Simulation summary

Task: estimate the PBEsol result for Al1 As2 In2 Sb1 (P3̄m1) (-1.5% biaxial strain in the (0001) plane, other dimensions held).
Answer: DOS within ~0.2 eV of EF 0.444 states/eV per atom, energy difference ΔE with respect to the unstrained lattice 5.007 meV/atom and average in-plane stress (σxx + σyy)/2 (tensile > 0) -2.447 GPa

Q: What does PBE+U give for NaLuNi₂F₈ (sodium lutetium nickel fluoride) (I422)?
A: The heat of formation is -3.11 eV per atom.

Q: What does GFN1-xTB (tight binding) give for Ag4 Br1 Cl2 I1 (C2)?
A: The V/N is 30.7 Å3/atom.

Q: What does MACE-MPA-0 (machine-learned potential) give for Rb₃CrH₆ (rubidium chromium hydride) (Fm3̄m)?
A: The G_VRH is 12.76 GPa, the VRH-averaged elastic modulus E is 31.77 GPa, the C11 is 42.86 GPa, the C12 is 9.71 GPa, the C44 is 10.70 GPa and the Poisson's ratio (Hill) is 0.245.

Q: What does HSE06 give for TaMoW₂ intermetallic (Fm3̄m)?
A: The V/N is 16.1 Å3/atom.

Q: What does LAK give for fluorite-type PtAl2 (Fm-3m) (+2% uniaxial strain along [111])?
A: The V/N is 17.4 Å3/atom.
In the lab, unstrained PtAl2 (Fm-3m) shows a volume of 17.20 Å³/atom (diffraction).

Task: estimate the r2SCAN result for Bi3 Sb2 Se2 (C2/m) (on the lattice of Bi3Sb2Te2).
Answer: DOS within ~0.2 eV of EF 0.364 states/eV per atom

Task: estimate the PBEsol result for Mn₅Al intermetallic (Cmmm).
Answer: total magnetic moment per atom 0.56 μB/atom

Q: What does HSE06 give for C4 Hf1 Si1 Zr2 (P3m1) (at 2.5 GPa)?
A: The relative volume variation is -1.490 %.

Task: estimate the HSE06@PBE result for SnCl₂ (tin chloride) (P3̄m1).
Answer: calculated band gap Eg 2.82 eV
Experiment gives SnCl2 (Pnma) a band gap of 3.9 eV.

Task: estimate the SOGGA result for C1 Ge3 Si2 Sn2 (Cmm2).
Answer: DOS within ~0.2 eV of EF 0.232 states/eV per atom

Task: estimate the r2SCAN result for ZnS (zinc sulfide) (P6₃mc) (at 2.5 GPa).
Answer: V/N 19.0 Å3/atom
Experimentally, ZnS (16-layer polytype, P63mc) at ambient pressure has a volume of 19.78 Å³/atom (diffraction).